DFT results

Task: estimate the AM05 result for SrCu₂Ge₂ in I4/mmm.
Answer: average volume per atom 18.2 Å³/atom

Task: estimate the GGA-PBEsol result for Mn₅Ga in Cmmm.
Answer: lowest ω_opt(Γ) (< 0 if imaginary) 181.1 cm^-1

Q: What does r²SCAN+D3(BJ)-ATM give for Cs₂Rb₂NaLi₃S₄ in Fmm2?
A: The harmonic average of the effective mass of holes over crystal directions is 1.254 m_0.

Q: What does r2SCAN meta-GGA give for BaGaAlSe4 in P4/nbm (+1.5% biaxial strain in the (001) plane)?
A: The lowest ω_opt(Γ) (< 0 if imaginary) is 35.29 cm^-1.

Q: What does r2SCAN meta-GGA give for In₂Al₃P₄As in R3m?
A: The harmonic average of the effective mass of holes over crystal directions is 0.296 m_0.

Q: What does CAM-B3LYP give for Sr2AuN in R-3m?
A: The computed energy gap is 3.89 eV.

Q: What does DFT-LDA give for YScV₂O₈ in I4̄ (+0.75% (001) biaxial strain)?
A: The E(ε) − E(0) is 1.244 meV/atom and the average in-plane stress (σxx + σyy)/2 (tensile > 0) is 2.460 GPa.

Q: What does r2SCAN meta-GGA give for ZrPdGe in P6̄m2?
A: The average volume per atom is 17.2 Å³/atom.

Task: estimate the MVS result for LaPbO₂Cl in I4mm.
Answer: harmonic average of the effective mass of holes over crystal directions 2.056 m_0

Task: estimate the r²SCAN+SOC result for W3NbSi8 in P4/mmm.
Answer: density of states N(E) averaged over approximately EF ± 0.4 eV 0.182 states/eV per atom

Q: What does HSE06 hybrid DFT give for CdZnSSe in Pmm2?
A: The computed smallest valence-to-conduction band gap at the same k-point is 2.023 eV.
In experiments on Cd0.5Zn0.5S0.5Se0.5 (wurtzite, P63mc), the band gap is 2.45 eV (film, 300 K, optical transmission).

Q: What does r2SCAN meta-GGA give for MgCd₂WO₆ in R3 (strained +1.5% in shear between [0001] and [112̄0])?
A: The lowest ω_opt(Γ) (< 0 if imaginary) is 42.05 cm^-1, the direction-averaged optical dielectric constant is 4.904 and the mean long-wavelength refractive index is 2.215.

Q: What does HSE06 hybrid DFT give for Mg₂ZnCdTi₂O₈ in Imm2?
A: The E_f is -2.57 eV atom⁻¹.

Task: estimate the PET-OMAD-S (machine-learned potential) result for Ti₂PtPdGa₂ in P6̄m2.
Answer: E_f -0.78 eV atom⁻¹

Task: estimate the r2SCAN meta-GGA result for MgHg₃SSe₂Te in Cm.
Answer: lowest ω_opt(Γ) (< 0 if imaginary) 20.78 cm^-1

Task: estimate the r2SCAN meta-GGA result for La6As3P in Cm.
Answer: average volume per atom 33.7 Å³/atom